| compound | symmetry | system | theory | remark | result | measured |
|---|---|---|---|---|---|---|
| Sn2MgPb2Te5 | #99 | - | PET-MAD-S 1.6 (machine-learned potential) | - | E_form -0.27 eV per atom | - |
| Pd3Co5 | #6 | (100) in-plane biaxial strain of -1% | SevenNet-l3i5 (machine-learned potential) | - | E_strain 2.210 meV atom⁻¹; average of the two in-plane principal stresses (tension taken as positive) -2.784 GPa | - |
| ZrSe2 | - | sheet, +1.2% uniaxial strain along a shortest lattice vector | PBE0@PBE | - | VBM depth below vacuum 6.29 eV | - |
| Ni5CoO6 | #164 | (0001) in-plane biaxial strain of -1.2% | SCAN | - | maximum spin magnetic moment on a single atom 2.571 μ_B | - |
| FeCl2 | - | sheet, on the lattice of FeBr2 | MS2 | - | net spin moment 1.33 μB per atom | - |
| WNbO4 | #65 | uniaxially strained by -0.8% along [010] | PET-OMAD-S (machine-learned potential) | - | volume 11.3 Å^3/atom | - |
| ordered Ga0.5Al0.5P | #8 | - | PBEsol | - | P-site bond length averaged over the 4 nearest neighbours 2.362 Å | - |
| NbZrN2 | #166 | - | PBE | - | mean density of states in a window of roughly ±0.4 eV centred on EF 0.367 states/eV per atom | - |
| NiAs-type MoN | #194 | uniaxially strained by -4.5% along [0001] | PBEsol | - | mean density of states in a window of roughly ±0.2 eV centred on EF 0.457 states/eV per atom; average Fermi velocity 6.846 10⁵ m/s; E_strain 44.77 meV atom⁻¹; σ_uniaxial (tensile > 0) -32.47 GPa | - |
| Cr2ThSi2 | #139 | (001) in-plane biaxial strain of +1% | PBEsol | - | net spin moment 0.00 μB per atom | - |
| SnHfS3Se | #156 | - | PBE+D3(BJ) | - | volume 22.7 Å^3/atom | - |
| ordered Sc0.6In0.4N | #71 | at p = 20 GPa | PBE | - | calculated Eg^dir 1.038 eV | - |
| BiPtSb | #146 | (0001) in-plane biaxial strain of -1.5% | LAK | - | mean density of states in a window of roughly ±0.4 eV centred on EF 0.205 states/eV per atom | - |
| V4HfC3 | #194 | at p = 7.5 GPa | LDA | - | mean density of states in a window of roughly ±0.4 eV centred on EF 0.679 states/eV per atom | - |
| LaNi2Sn2 | I4/mmm | - | r²SCAN | - | lattice constant a 4.466 Å; cell parameter along the c axis 10.44 Å; crystallographic density Dx 7.872 g/cc; ⟨dNN⟩ 2.698 Å; distance from tin to the closest atom in its first coordination shell 2.514 Å; largest Sn–ligand distance in the first coordination shell 2.514 Å | a = 4.461, c = 10.19 Å (CeAl2Ga2 type) |
| V3NbS8 | #12 | - | PBEsol | - | net spin moment 0.24 μB per atom | - |
| low quartz (SiO2) | - | - | GW (G₀W₀@PBE) | - | calculated energy band gap 8.83 eV | band gap = 9.0 eV (quartz, approximate) |
| Sn4Ni3Co | #146 | - | PBE | - | frequency of the lowest Γ-point optical mode (negative values denote imaginary frequencies) 64.71 cm⁻¹ | - |
| ordered PtSe1.5Te0.5 | #156 | (0001) in-plane biaxial strain of -0.8% | rev-vdW-DF2 | - | mean density of states in a window of roughly ±0.2 eV centred on EF 0.548 states/eV per atom; E_strain 1.046 meV atom⁻¹; average of the two in-plane principal stresses (tension taken as positive) -0.996 GPa | - |
| cubic diamond (C) | - | (001) in-plane biaxial strain of -0.5% | r²SCAN | - | volume 5.6 Å^3/atom | unstrained C (Fd-3m): volume = 5.67 Å³/atom (303 K, diffraction) |
| MgSiO3 | #12 | (001) in-plane biaxial strain of +1% | MACE-MPA-0 (machine-learned potential) | - | volume 9.5 Å^3/atom | unstrained MgSiO3 (Pbca): volume = 10.39 Å³/atom (diffraction) |
| ordered PbZr0.5Ti0.5O3 | #8 | - | SevenNet-l3i5 (machine-learned potential) | without LO-TO splitting | highest Γ-point phonon frequency 680 cm⁻¹ | - |
| SnAgF6 | #2 | +3% (001) biaxial strain, out-of-plane dimension fixed | PBEsol | - | mean density of states in a window of roughly ±0.2 eV centred on EF 0.703 states/eV per atom; E_strain 6.047 meV atom⁻¹; average of the two in-plane principal stresses (tension taken as positive) 1.984 GPa | - |
| InCuSe2 | #38 | - | PBE+D3(BJ)+U | doubtful: it includes the strain energy of another functional's geometry | energy difference ΔE with respect to the I-42d ordered configuration 61.87 meV atom⁻¹ | - |